## MgNiFeSnSe4 (P63mc)
r2SCAN+rVV10 results
remark: the magnetic order is undecided
largest atom-resolved magnetic moment: 3.38 Bohr magnetons
magnetic polarization J: 0.15 T
magnitude of the spin polarisation of the Fermi-level density of states: 55 %
lowest energy among non-FM spin configurations, referenced to FM: -104 meV per magnetic atom

## LaGaAl (I41md, no. 109)
r2SCAN results
E_form: -0.68 eV/atom

## calcium difluoride (CaF2) (P42/mnm, no. 136), (210) face
r2SCAN results
surface energy per unit area: 0.64 J/m2
experimental value: CaF2 (Fm-3m): surface energy = 0.45 J/m² (experimental)

## KTiTe2 (R-3m, no. 166), (11-23) face
r2SCAN results
surface energy per unit area: 0.28 J/m2

## zinc aluminum sulfide (ZnAl2S4) (Cc, no. 9)
r2SCAN results
average volume per atom: 22.1 Å3/atom
experimental value: ZnAl2S4 (Fd-3m): volume = 17.88 Å³/atom (diffraction)

## FeRhO2(SO4) (P21/c, no. 14)
r2SCAN+U+rVV10 results
net spin moment: 0.00 μB/atom

## AlSbO3S (C2)
r2SCAN+rVV10 results
average volume per atom: 17.7 Å3/atom

## CuAu2GeP2 (Pc)
r2SCAN+rVV10 results
theoretical density: 9.02 g/cm3
formation energy with respect to competing phases: 56 meV/atom
atomisation energy per atom: 3.90 eV/atom
N(EF): 0.21 per eV per atom